## B27-TiB, bromine-for-boron substitution, 1 of 16 replaced
r²SCAN results
density of states within about 0.4 eV of the Fermi level: 0.457 states/eV per atom

## Rh₄Pt [I4/m]
vdW-DF3-opt1 results
remark: doubtful: it includes the strain energy of another functional's geometry
formation energy: -0.01 eV/atom

## LiSrP [P6₃/mmc]
HSE results
calculated widest gap near the Fermi level: 2.076 eV
calculated gap between filled and empty levels: 2.076 eV

## Nb₂VSi₂(100) surface [P4/mbm], film thickness 13.0 Å
HSE results
density of states within about 0.2 eV of the Fermi level: 0.341 states/eV per atom

## TaCo2Cu [P4/mmm], neutral Co vacancy, 32-atom cell
r2SCAN+rVV10 results
density of states within about 0.4 eV of the Fermi level: 0.425 states/eV per atom

## HfP₂O₆F₂ [P3̄m1], 2D sheet, 2-layer-thick film
LDA results
ionization potential: 8.22 eV

## WSi₂O₆(001) surface [C2/c], film thickness 4.8 Å
BLYP results
remark: doubtful: it includes the strain energy of another functional's geometry
surface energy: 0.91 J/m2

## TaW5Mo3 [P-1], neutral W-on-Mo antisite (site 4 of 4), 36-atom cell
GGA-PBEsol results
density of states within about 0.4 eV of the Fermi level: 0.451 states/eV per atom

## TaNi₅ [F4̄3m], copper-for-nickel substitution (16-fold site), 1 of 20 replaced
vdW-DF-cx results
remark: doubtful: it includes the strain energy of another functional's geometry
substitution energy: 0.10 eV

## AuCu3-type UIr₃
r²SCAN results
volume: 16.3 Å³/atom
measured: volume = 16.45 Å³/atom (diffraction)

## B2 PdCu, zirconium-for-palladium substitution, 1 of 16 replaced
r²SCAN results
density of states within about 0.4 eV of the Fermi level: 0.396 states/eV per atom

## URu₂Si₂ [C2/m]
GGA-PBEsol results
lattice constant a: 5.793 Å
lattice constant b: 9.475 Å
lattice constant c: 4.099 Å

## ZrPdSi [Pnma], Sn substituting for Pd, 1 in 8
r²SCAN results
substitution energy: 2.73 eV

## ZrTi2Fe2Cu [I4mm]
r²SCAN results
calculated band gap: 0.00 eV

## MgZr₂Pt(110) surface [P4mm], film thickness 9.4 Å
mBEEF results
work function: 3.88 eV

## Mo2SSe2Te [Cm], sheet, 3 layers
LDA results
remark: doubtful
electron affinity: 3.85 eV

## TiNi₃ [P6₃/mmc]
r²SCAN results
remark: doubtful: it includes the strain energy of another functional's geometry
formation energy: -0.45 eV/atom
measured: TiNi3 (hexagonal, P63/mmc): formation enthalpy = -33.5 kcal/mol, or -0.363 eV/atom (298 K)

## Pt₂B(010) surface [Pnnm], film thickness 5.6 Å
HSE results
calculated band gap: 0.00 eV

## AuBe5-type UNi₅
HISS results
calculated band gap: 0.00 eV

## celestine (SrSO₄), (001) slab, film thickness 10.3 Å
HSE results
calculated band gap: 6.81 eV

## PdSnS [P213], neutral S vacancy, 24-atom cell, from the pure elements
GGA-PBEsol results
formation energy: 2.21 eV

## Y₆PdIn₂ [P6̄2m], lutetium-for-yttrium substitution (14-fold site), 1 of 18 replaced
r²SCAN results
density of states within about 0.4 eV of the Fermi level: 1.274 states/eV per atom

## Cd3HgO4 [Pmmm]
HSE06+D3(BJ) results
calculated band gap: 0.00 eV

## Cs3H2Br [P-3m1], Rb substituting for Cs (next to 6 H), 1 in 12
AM05 results
remark: doubtful: it includes the strain energy of another functional's geometry
substitution energy: 0.10 eV

## Ti₂Pt₃S₅Se₅ [Cm], 2D sheet, 2-layer-thick film
HSE06+D3(BJ) results
remark: doubtful: the cells may differ in a second way, such as a distortion that only some of them made, so their differences needn't come from the stated change
calculated band gap: 0.84 eV

## KNaTeBr₆(112̄0) surface [P312], film thickness 14.7 Å
GGA-PBEsol results
surface energy: 0.21 J/m2

## ordered Mg₀.₃₇₅Zn₀.₆₂₅S₀.₆₂₅Se₀.₃₇₅ [P3m1], neutral antisite zinc on the magnesium sublattice (site 3 of 3), 48-site supercell
LC-ωPBE results
calculated widest gap near the Fermi level: 7.314 eV
calculated gap between filled and empty levels: 7.314 eV

## Cu₄Zn₃ [R3̄], aluminum-for-zinc substitution, x_Al = 16.7%
MGGAC results
density of states within about 0.4 eV of the Fermi level: 0.242 states/eV per atom

## Ba₃Pd₇In₂(100) surface [C2/m], film thickness 9.4 Å
r2SCAN+SOC results
work function: 3.22 eV

## Ta₃Au₂(001) surface [I4/mmm], film thickness 7.6 Å
r²SCAN results
work function: 4.82 eV

## CrPO₅, 2D sheet
GGA-PBEsol results
largest spin moment on one atom: 0.783 μB

## Ag₃AsO₄ [R3c]
WC results
remark: doubtful: it includes the strain energy of another functional's geometry
formation energy: -0.56 eV/atom
measured: Ag3AsO4 (cubic, P-43n): formation enthalpy = -634 kJ/mol (298 K)